| compound | symmetry | functional | volume [Å³/atom] | experiment |
|---|---|---|---|---|
| NdMn$_{2}$Si$_{2}$ | No. 139 | r²SCAN | 17.8 | volume = 16.99 Å³/atom (diffraction) |
| Sc$_{11}$Co$_{4}$In$_{9}$ | No. 65 | r2SCAN+rVV10 | 19.8 | - |